First-principles data

WSSe, atomically thin sheet, 180°-twisted bilayer, S-on-Se stacking; LDA (remark: doubtful); EA: 3.53 eV
ordered Ga₀.₅Al₀.₅As₀.₂₅P₀.₅Sb₀.₂₅ (Pm, #6); PBEsol; mean nearest-neighbour (NN) distance of gallium for a coordination number of 4: 2.460 Å
SrCd₂As₂ (P3̄m1, #164); PBE0@PBE; calculated E_g: 1.41 eV
WSTe, atomically thin sheet, parallel bilayer, S-on-Te stacking; PBE+D3(BJ) (remark: doubtful); ionization potential: 3.14 eV
ordered In₀.₅Ga₀.₅BPSb (P3m1, #156), 1/1 SL; PET-MAD-S 1.6 (machine-learned potential); bulk modulus B: 82 GPa
ordered Al₀.₅Ga₀.₅As (P3m1, #156), 3/3 SL; SevenNet-0+D3(BJ) (machine-learned potential); cell volume per atom: 22.9 Å^3/atom
IrO2, sheet, two layers, turned 180°, O over a deeper O; r2SCAN+D3(BJ); work function Φ: 6.65 eV
WAlB (Cmcm); r²SCAN; cell volume per atom: 11.5 Å^3/atom
MoTaS4 (P-6m2); r2SCAN+rVV10; calculated E_g: 0.00 eV
Ga₆P₅As (Cm, #8); PBE (remark: doubtful: it includes the strain energy of another functional's geometry); formation energy from the elements: -0.38 eV atom⁻¹
tungsten disulfide, atomically thin sheet; rev-vdW-DF2; EA: 4.01 eV
Li2AgAuPd2O4 (Pmm2), 2 + 2 superlattice; PBE; cell volume per atom: 12.9 Å^3/atom
Sc₂SeTe₂, atomically thin sheet, parallel bilayer, Te-on-Te stacking; HSE03; calculated E_g (direct): 1.657 eV
Ge4S3Se4Te (P3m1); LDA; DOS within ~0.4 eV of E_F: 0.366 states/eV per atom
MoGeSi (I4mm, #107); LDA; cell volume per atom: 13.9 Å^3/atom
InGa2P3 (P3m1); GFN1-xTB (tight binding); cell volume per atom: 23.4 Å^3/atom
Cd2ZnHgSe2Te2 (Pm), 1 + 1 superlattice; PBE; cell volume per atom: 31.4 Å^3/atom
VSSe, atomically thin sheet; PBE+D3(BJ) (remark: doubtful); formation energy from the elements: -0.72 eV atom⁻¹
Hf₂Zr₂NbVN₆ (P3m1, #156), 1/1 SL; PBE (remark: not the ground state); cell volume per atom: 11.2 Å^3/atom
cubic perovskite cesium lead fluoride; LDA; formation energy from the elements: -2.62 eV atom⁻¹
gallium phosphate (C222₁, #20); PBE; cell volume per atom: 14.1 Å^3/atom [observed: volume 13.89 Å³/atom (diffraction)]
Cs₂AgAuO₂ (C2/m, #12), 1/1 SL; SevenNet-0 (machine-learned potential); cell volume per atom: 31.8 Å^3/atom
CsRbCu2S4 (C2/m), 2 + 2 superlattice; r²SCAN; cell volume per atom: 33.8 Å^3/atom
TiMoSiGe (P3m1), 3 + 3 superlattice; PBE; DOS within ~0.4 eV of E_F: 0.618 states/eV per atom